DFT results

DFT-r2SCAN gives ordered In0.6Ga0.4As (No. 44) (remark: without LO-TO splitting) a maximum zone-center phonon frequency (no LO-TO splitting) of 252 cm^-1. Experiment gives In0.6Ga0.4As (alloy, F-43m) a highest zone-centre phonon of 255 cm⁻¹ (far-infrared reflectivity).

optB88-vdW predicts that Pd2In3 (P-3m1) has a volume per atom of 21.0 Å³/atom.

DFT-PBEsol predicts that SrAlGaB2O7 (No. 146) has a calculated electronic band gap of 4.34 eV.

DFT-PBEsol gives ordered Al1.5Ga0.5CO (No. 42) (uniaxial strain ∥ [010]: -0.8%) (remark: without LO-TO splitting) a maximum zone-center phonon frequency (no LO-TO splitting) of 803 cm^-1.

DFT-PBEsol predicts that B3N2P (No. 119) has a volume per atom of 7.6 Å³/atom.

r²SCAN+D3(BJ) predicts that Mo3SnS7Te (No. 156) (+1% strain along the [1-100] axis, no transverse cell relaxation) has an average nearest-neighbour interatomic distance of 2.479 Å, a minimum first-shell coordination distance d_min of Te of 2.704 Å and a d_max from Te to its first coordination shell of 2.710 Å.

AM05 gives Sr2LuAsO6 (No. 12) a calculated Eg^dir of 3.261 eV.

DFT-HSE06 gives D019 TiAl3 (remark: doubtful: it includes the strain energy of another functional's geometry) a heat of formation of -0.35 eV per atom. In experiments on TiAl3 (I4/mmm), the formation enthalpy is -34 kcal/mol.

DFT-r2SCAN gives Au3Cu5 (No. 65) ((001) plane strained biaxially by -2.4%) a volume per atom of 13.6 Å³/atom.

r²SCAN+SOC predicts that TiV5 (No. 164) has a volume per atom of 13.8 Å³/atom.

r²SCAN+rVV10 predicts that Ni2CuAl3 (No. 65) (under an applied pressure of 10 GPa) has a volume per atom of 11.4 Å³/atom.

Stillinger-Weber (force field) predicts that ordered Cd0.8Hg0.2Se0.2Te0.8 (No. 119) has a B0 of 45 GPa.

r²SCAN+rVV10 predicts that YSc2GaO (No. 123) has an average DOS within approximately ±0.2 eV of the Fermi level of 0.675 states/eV per atom.

GFN1-xTB (tight binding) gives ordered Ge0.375Si0.625 (No. 160) (uniaxial strain ∥ [0001]: -0.8%) a lowest zone-centre optic mode frequency (negative when imaginary) of 51.96 cm^-1.

DFT-HSE06 gives Ag2CdTiTe4 (No. 121) a volume per atom of 32.7 Å³/atom.

DD-RSH-CAM gives Mg2SbN3 (No. 36) (at the lattice parameters of Mg2AsN3) a calculated electronic band gap of 3.88 eV.

DFT-HSE06 gives ordered PbGeP0.5As1.5 (No. 5) (remark: doubtful) a calculated electronic band gap of 0.29 eV.

DFT-PBEsol predicts that K2V2Br5Cl (Amm2) (remark: not the ground state) has a heat of formation of -1.32 eV per atom.

DFT-PBEsol predicts that Ta2ZrC3 (Immm) has an EPC constant λ of 0.592 and an electronic mean free path at T = 300 K of 5.956 nm.

DFT-PBEsol gives K3P (No. 194) a B0 of 15 GPa.

DD-r²SCANH predicts that V2O5 (P-1) has a calculated electronic band gap of 3.78 eV. Experimentally, V2O5 (Pmmn) has an optical gap of 2.31 eV (powder, diffuse reflectance).

MACE-MPA-0 (machine-learned potential) predicts that HfMoSn2S8 (No. 12) has a heat of formation of -0.69 eV per atom.

DFT-PBEsol gives LiO (P-62m) (+1% uniaxial strain along [1-100]) a lowest zone-centre optic mode frequency (negative when imaginary) of 107.6 cm^-1, a Tr(κL)/3 at 300 K of 6.548 W/(m K), a lattice contribution to the thermal conductivity normal to the c axis at 300 K of 5.780 W/(m K), a κph ∥ c at 300 K of 8.084 W/(m K) and an isotopically pure lattice thermal conductivity κ_pure at 300 K, averaged over x, y and z of 6.572 W/(m K).

DFT-HSE06 gives InAl3N3As (No. 6) (under an applied pressure of 16 GPa) (remark: without LO-TO splitting) a maximum zone-center phonon frequency (no LO-TO splitting) of 801 cm^-1.